When Sr₂OTe in P4/nmm, No. 129 (P = 6 GPa) is calculated with GGA-PBEsol, the V/N is 23.9 Å^3/atom. When Au₂CdGeS₄ in Pmn2₁, No. 31 ((100)-plane biaxial strain: +1.6%) is calculated with TM, the computed band gap Eg is 1.24 eV. Measurements on unstrained NbS (P-6m2) find a volume of 15.55 Å³/atom (diffraction). We ran optB88-vdW on NbS (niobium monosulfide) in P6̄m2, No. 187 ((0001)-plane biaxial strain: +2.25%) and found that its V/N is 16.4 Å^3/atom. We ran HSE06+D3(BJ) on NbWMoSe₆ in Cm, No. 8 and found that its E_form is -0.78 eV/atom.